Computed values

Formula & Space group & Case & measured & Method & Remark & Result \\
\hline
WSSe & P-3m1 & sheet, 2 layers & - & optB88-vdW & doubtful & ionization energy 4.46 eV \\
zinc-blende Si0.5Ge0.5 & - & Bi dopant on a Ge site (Bi_Ge), on 1 of 16 sublattice sites & - & HSE06 & doubtful & M_tot per cell 0.001 Bohr magnetons; largest atomic spin magnetic moment 0.000 Bohr magnetons \\
tausonite (SrTiO3) & - & Bi dopant on a Ti site (Bi_Ti), on 1 of 8 sublattice sites & undoped SrTiO3 (Pm-3m): band gap = 3.2 eV (powder, photoelectrochemical photocurrent spectrum) & HSE06 & doubtful: the k-mesh, or the interpolation on it, may be too coarse & calculated width of the largest electronic gap close to EF 1.536 eV; M_tot per cell 0.000 Bohr magnetons; largest atomic spin magnetic moment 0.000 Bohr magnetons \\
Ga3Te2Se & - & freestanding sheet & - & PBEsol & - & calculated width of the largest electronic gap close to EF 1.606 eV; calculated energy separation between the highest filled and lowest empty states 1.606 eV \\
Ga6N3AsP2 & No. 157 & Zn dopant on a Ga site (Zn_Ga) (next to 3 N), x_Zn = 5.56% & - & LDA & - & density of electronic states g(E) within roughly 0.4 eV on either side of the Fermi level 0.106 states/eV per atom \\
RuRh(11-20) surface & No. 187 & 6.7 Å thick & - & PET-MAD-S 1.6 (machine-learned potential) & - & surface energy γ 3.05 J/m^2 \\
SiSe2 & No. 15 & P dopant on a Se site (P_Se), on 1 of 24 sublattice sites & - & PBE+D3(BJ) & - & energy of substitution 1.62 eV \\
SrFePdGe2 & I-4m2 & - & - & MACE-MPA-0 (machine-learned potential) & - & GH 36.91 GPa; aggregate Young's modulus Y (VRH) 94.14 GPa; single-crystal elastic constant C11 127.3 GPa; single-crystal elastic constant C12 21.80 GPa; single-crystal elastic constant C13 57.60 GPa; single-crystal elastic constant C33 100.6 GPa \\
PdNi(11-20) surface & No. 166 & 6.6 Å thick & - & LDA & - & E_vac − EF 4.66 eV \\
MgZn5S3Te3 & Pm & Cu substituting for Zn (site 2 of 5), 1 in 10 & - & r2SCAN+rVV10 & doubtful: the moment doesn't fit the electron count, so bands are partly filled on this k-mesh & calculated width of the largest electronic gap close to EF 0.943 eV; calculated energy separation between the highest filled and lowest empty states 0.000 eV \\
NiFe(100) surface & No. 12 & 12.3 Å thick & - & CHGNet 0.3.0 (machine-learned potential) & - & surface energy γ 1.10 J/m^2 \\
ordered Cd0.75Zn0.25Cl2 & No. 12 & freestanding sheet, 1 layer thick & - & PBE+D3(BJ) & - & cleavage energy Ecl 0.19 J/m^2 \\
ZrTiAs2Br2 & P2/m & - & - & PBE+D3(BJ) & - & average layer-to-layer distance 6.116 angstrom \\
ordered PtPdSe2Te0.5S1.5 & - & freestanding sheet & - & r2SCAN & - & hole effective mass (harmonic mean over directions) 1.052 m0; ΔE_mix vs. isostructural 2D PtPdSe2S2 and 2D PtPdSe2Te2 4.456 meV atom⁻¹ \\
Cd3HgZn2Se6 & No. 156 & neutral Cd vacancy defect (v_Cd) (site 3 of 3), cell size N_atoms = 36 & - & r2SCAN & doubtful: the moment doesn't fit the electron count, so bands are partly filled on this k-mesh & M_tot per cell 0.739 Bohr magnetons; largest atomic spin magnetic moment 0.133 Bohr magnetons \\
TiMoN2 & P-6m2 & C substituting for N, under +0.8% of biaxial strain in the (0001) plane, 25% C & - & PBE & - & density of electronic states g(E) within roughly 0.4 eV on either side of the Fermi level 0.457 states/eV per atom \\
TaPt3S8 & - & freestanding sheet & - & PET-OMAD-S (machine-learned potential) & - & formation energy -0.51 eV/atom \\
pyrite-type RuSe2 & - & - & volume = 17.41 Å³/atom (diffraction) & PBEsol & - & volume 17.3 Å3/atom \\
YScN2 & No. 123 & neutral Sc-on-Y antisite (Sc_Y), 32-atom host supercell, chemical potentials taken from the elemental phases & - & PBEsol & - & E_form -0.52 eV \\
Ca2HfRuO6 & No. 87 & - & - & rSCAN & - & net magnetization 0.20 μ_B/atom \\
SrGa2 & No. 191 & neutral O in an interstitial position (O_i), Sr-rich limit, 24-atom supercell & - & SevenNet-0 (machine-learned potential) & - & E_form -3.37 eV \\
ordered Hf0.5Zr0.25Ti0.25N & No. 10 & Sn dopant on a Ti site (Sn_Ti), on 1 of 4 sublattice sites & - & SCAN & - & density of electronic states g(E) within roughly 0.4 eV on either side of the Fermi level 0.358 states/eV per atom \\
ordered Ge0.5Si0.5C & No. 156 & neutral Si interstitial (Si_i), cell size N_atoms = 36 & - & PBEsol & - & calculated energy separation between the highest filled and lowest empty states 0.000 eV \\
Na4MgTe2Cl2(100) surface & No. 139 & 5.9 Å thick & - & HSEsol & - & calculated Eg (direct) 2.951 eV \\
antiperovskite Ca3PbO & - & Mn dopant on a Pb site (Mn_Pb), on 1 of 8 sublattice sites & - & r2SCAN & doubtful & energy of substitution 3.55 eV \\
LiCuPO4 & No. 2 & - & - & PBE & - & cell length a 5.836 angstrom; unit-cell parameter b 6.067 angstrom; lattice parameter c 9.329 angstrom \\
S & No. 154 & substitutional Sb impurity (Sb_S), on 1 of 27 sublattice sites & - & r2SCAN & doubtful: it includes the strain energy of another functional's geometry & energy of substitution 0.36 eV \\
Ga2AlN3 & No. 8 & neutral Al-on-Ga antisite (Al_Ga) (site 3 of 4), cell size N_atoms = 24 & Ga2AlN3 (alloy, P63mc): band gap = 4.09 eV (film, photoluminescence peak) & PBE+D3(BJ) & - & calculated width of the largest electronic gap close to EF 2.877 eV; calculated energy separation between the highest filled and lowest empty states 2.877 eV \\
Ga4Al3InP8 & Pm & - & - & PBEsol & - & formation energy -0.43 eV/atom \\
FeB-type TiSi & Pnma & (100) surface, 9.7 Å film & - & PBE & - & density of electronic states g(E) within roughly 0.2 eV on either side of the Fermi level 0.544 states/eV per atom \\
CdSiAs2 & No. 160 & - & - & PBE & - & density of electronic states g(E) within roughly 0.2 eV on either side of the Fermi level 0.291 states/eV per atom \\
LaCu2Ge2 & I4/mmm & Al substituting for Ge, 1 in 10 & - & PBEsol & doubtful: it includes the strain energy of another functional's geometry & energy of substitution 0.52 eV \\